First-principles data

When LuTaO4 (P-4m2) is calculated with DFT-PBE (remark: doubtful), the length of lattice vector c is 5.327 Å. When SnGe2N4 (Imma) is calculated with PET-MAD-S 1.6 (machine-learned potential), the heat of formation is 0.05 eV atom⁻¹. We ran MACE-MPA-0 (machine-learned potential) on InAlO3 (Pm-3m) (remark: without LO-TO splitting) and found that its highest optical phonon frequency at Γ is 682 cm⁻¹. When Co2PtO4 (Imma) is calculated with DFT (r2SCAN) (remark: not the ground state), the maximum local spin moment is 2.574 μB. When TaV5C4Si2 (P-3m1) is calculated with DFT (LDA), the heat of formation is -0.59 eV atom⁻¹. We ran DFT (LDA) on β-Co and found that its C12 is 223.0 GPa, its C44 is 183.0 GPa, its maximum local spin moment is 1.558 μB, its VRH Poisson's ratio is 0.297, its polycrystalline longitudinal sound velocity is 6.753 km/s and its polycrystalline transverse sound velocity is 3.627 km/s. In experiments on it, the C12 is 160 GPa (298 K), the C44 is 92 GPa (298 K) and the Poisson's ratio is 0.337 (β (fcc), 298 K). In experiments on Co (P63/mmc), the transverse speed of sound is 3.04 km/s (polycrystal). In experiments on Co (cubic close-packed (fcc), nanocrystalline, Fm-3m), the ordered moment is 1.8 μB (film, 21.6 nm, for Co, 300 K, SQUID magnetometry). In experiments on Co (hcp, P63/mmc), the longitudinal speed of sound is 5730 m/s (293 K). We ran DFT-PBEsol on YScTa2O8 (P2) ((001)-plane biaxial strain: +1.6%) and found that its lattice parameter along the a axis is 5.040 Å, its lattice parameter b is 5.741 Å, its length of lattice vector c is 5.112 Å, its D_calc is 7.010 g/cm^3, its average nearest-neighbor distance is 1.970 Å and its shortest Ta–X distance (X in the first shell) is 1.897 Å. We ran DFT-PBE on α-PbO2-type TiO2 (at a pressure of 6 GPa) (remark: doubtful) and found that its m_e* is 2.06 m_0. When TiO2 (anatase, I41/amd) at ambient pressure is measured, the electron mass is 1 m_e (smallest effective mass, slightly oxygen-deficient). When SrPb2Si2 (P-3m1) is calculated with MACE-MPA-0 (machine-learned potential) (remark: without LO-TO splitting), the highest optical phonon frequency at Γ is 181 cm⁻¹. When zinc-blende GeC (F-43m) (+3% biaxial strain parallel to (001), zero out-of-plane strain) is calculated with GFN1-xTB (tight binding), the calculated energy gap is 2.27 eV. When sinoite (Si2N2O) is calculated with HSE06@PBE, the calculated direct gap E_g,dir is 6.470 eV. We ran DFT-PBEsol on OsTeSe (Pmn21) and found that its m_e* is 0.37 m_0. We ran PBE+D3(BJ) on BiP (P-6m2) and found that its near-Fermi-level density of states (DOS, window half-width ≈ 0.2 eV) is 0.470 states/eV per atom and its total-energy difference E − E_R3m is 182.7 meV per atom. When MgCdGa4O8 (F-43m) ((001)-plane biaxial strain: +2%) is calculated with GFN1-xTB (tight binding), the V/N is 11.7 A^3/atom. When MnO (I-4m2) ((001)-plane biaxial strain: -0.75%) is calculated with DFT (LDA), the maximum local spin moment is 3.295 μB, the total energy per atom referenced to zero strain is 0.564 meV per atom and the mean in-plane stress σ_∥ (positive = tensile) is -0.994 GPa. In experiments on unstrained MnO (Fm-3m), the ordered moment is 4.79 μB (for Mn). We ran PBE0 on WMoS2Se2 (Pm) (+4.5% uniaxial strain along [100]) and found that its calculated energy gap is 1.87 eV. When WMoS2Se2 (alloy, P63/mmc) is measured, the optical gap is 1.74 eV (nanostructure, UV-Vis absorbance). We ran DFT-PBEsol on Ga5P3As2 (I-4m2) and found that its D_calc is 4.659 g/cm^3, its average nearest-neighbor distance is 2.381 Å, its lattice parameter along the a axis is 3.910 Å, its length of lattice vector c is 27.58 Å and its average nearest-neighbor distance at the 4-coordinate Ga site is 2.393 Å. We ran DFT-PBEsol on Fe2CoNi (Fm-3m) and found that its lattice parameter along the a axis is 5.623 Å, its D_calc is 8.567 g/cm^3, its average nearest-neighbor distance is 2.435 Å, its shortest Fe–X distance (X in the first shell) is 2.435 Å and its longest Fe–neighbour distance in the first coordination sphere is 2.435 Å. When InAl4GaN6 (P3m1) is calculated with DFT-PBE, the calculated energy gap is 1.63 eV. When Ca2HfNbO6 (P4/mmm) (on the lattice of Sr2HfNbO6) is calculated with DFT-PBEsol, the calculated energy gap is 0.00 eV. When SrCo2B2O6 (I-42m) is calculated with PBE+U, the maximum local spin moment is 2.700 μB. When SiO2 (Fddd) (+3.6% [001] uniaxial strain) is calculated with non-SCC DFTB (tight binding), the V/N is 13.1 A^3/atom. Experiment gives unstrained SiO2 (P3221) a volume of 12.57 Å³/atom (diffraction). When ordered Cd0.5Zn0.5Te (P3m1) is calculated with DFT-PBEsol, the compression modulus is 45 GPa. When In2NAs (P3m1) is calculated with DFT (LDA), the V/N is 20.9 A^3/atom. We ran DFT-PBEsol on Ir3NiGe2Si2 (Pm) and found that its near-Fermi-level density of states (DOS, window half-width ≈ 0.2 eV) is 0.274 states/eV per atom. When Pd3Au3Sn2 (Amm2) (same cell size and shape as Co3Au3Sn2) is calculated with r2SCAN+rVV10, the near-Fermi-level density of states (DOS, window half-width ≈ 0.2 eV) is 0.344 states/eV per atom. When ordered ZnS0.5Se0.5 (P3m1) ((0001)-plane biaxial strain: -0.75%) is calculated with RPBE, the total energy per atom referenced to zero strain is 1.032 meV per atom and the mean in-plane stress σ_∥ (positive = tensile) is -0.928 GPa. We ran HSE06@PBE on a 2D form of ordered Sb2Se1.5Te1.5 (uniaxially strained by +1.5% along a shortest lattice vector) and found that its electron affinity (EA) is 4.57 eV. When ordered W0.75Mo0.25S2 (Pmm2) ((010)-plane biaxial strain: +0.8%) is calculated with PBE+D3(BJ), the longest W–neighbour distance in the first coordination sphere is 2.413 Å and the perpendicular strain ε_⊥ along the (010) normal is -0.256 %. When Gd2CuGa3 (P6_3/mmc) is calculated with PBE+U, the magnetic moment is 2.52 μ_B/atom. We ran DFT-PBEsol on PtCoNi2Si4 (Pm) (-1.6% [010] uniaxial strain) and found that its V/N is 12.5 A^3/atom. We ran DFT-PBEsol on Co2Ni2PbGe (P3m1) (at a pressure of 5 GPa) and found that its near-Fermi-level density of states (DOS, window half-width ≈ 0.2 eV) is 0.867 states/eV per atom.